crystal & space group & case & experiment & method & remark & result \\
\hline
FeCoNi2B2 (iron cobalt nickel boride) & Fmm2, orthorhombic & -1.2% uniaxial deformation along [010] & - & SevenNet-l3i5 (machine-learned potential) & - & ΔE vs. the undeformed cell 1.259 meV/atom; uniaxial normal stress (compression negative) -3.841 GPa \\
ScBiFe2O6 (scandium bismuth iron oxide) & R3, rhombohedral & ferromagnetic (0001) sheets with alternating magnetization & - & vdW-DF-cx & - & magnetic moment 0.0 μB/atom \\
CdTeMoO6 & - & sheet, -1.5% uniaxial strain in its plane, at right angles to a shortest lattice vector & - & LDA & - & ionisation energy 8.2 eV \\
Mn3 P2 Pt3 Sb1 & P-6, hexagonal & - & - & PBE & - & volumetric mass density 10.80 g/cm^3; mean distance to the closest neighbouring atom 2.494 angstrom; a-axis lattice constant 6.584 angstrom; cell parameter along the c axis 3.825 angstrom; ⟨d⟩ from the Pt site to its 12 NNs 2.831 angstrom \\
cubic perovskite PbSnO3 & - & - & PbSnO3 (Fd-3m): volume = 15.39 Å³/atom (diffraction) & PET-MAD-S 1.6 (machine-learned potential) & - & volume per atom 14 Å^3/atom \\
Li4Co3AlO8 (lithium cobalt aluminum oxide) & R-3m, rhombohedral & - & - & PBE+U & - & a-axis lattice constant 5.650 angstrom; cell parameter along the c axis 14.21 angstrom \\
Co-Ni-Cu-Al compound Co2Ni2Cu4Al7 & P3m1, trigonal & -3.6% (0001) biaxial strain & - & MACE-MPA-0 (machine-learned potential) & - & volume per atom 13 Å^3/atom \\
Li2Ca2Mg2O5 (lithium calcium magnesium oxide) & P-3m1, trigonal & constrained to the Li2Sr2Mg2O5 lattice & - & HSE06@PBE & - & computed Eg 5.2 eV \\
Al3 As2 Ga2 P3 & Cm, monoclinic & - & - & PBE+D3 & doubtful & CBM effective mass 0.35 m_0 \\
Pd-Ni compound PdNi & R-3m, rhombohedral & - & - & PBE & - & volume per atom 13 Å^3/atom \\
Co-Pt compound CoPt & Pm-3m, cubic & - & CoPt (tetragonal, P4/mmm): saturation moment per atom = 1.18 μB (low temperature) & SCAN & - & magnetic moment 1.2 μB/atom \\
NaCrMnO4 (sodium chromium manganese oxide) & Pnma, orthorhombic & - & - & r²SCAN & - & largest on-site spin moment 3.050 μ_B \\
monoclinic GaAlO3 & C2/m & - & - & PBEsol & - & CBM effective mass 0.32 m_0 \\
TaVS5 (tantalum vanadium sulfide) & Pm, monoclinic & at 9 GPa & - & PET-OMAD-S (machine-learned potential) & - & volume per atom 16 Å^3/atom \\
Ba2BiTaO6 (barium bismuth tantalum oxide) & P4/mmm, tetragonal & at 12 GPa & - & CHGNet 0.3.0 (machine-learned potential) & - & volume per atom 15 Å^3/atom \\
InGa4P5 (indium gallium phosphide) & R3m, rhombohedral & - & - & LDA & - & harmonic mean of the directional hole effective masses 0.251 m_0 \\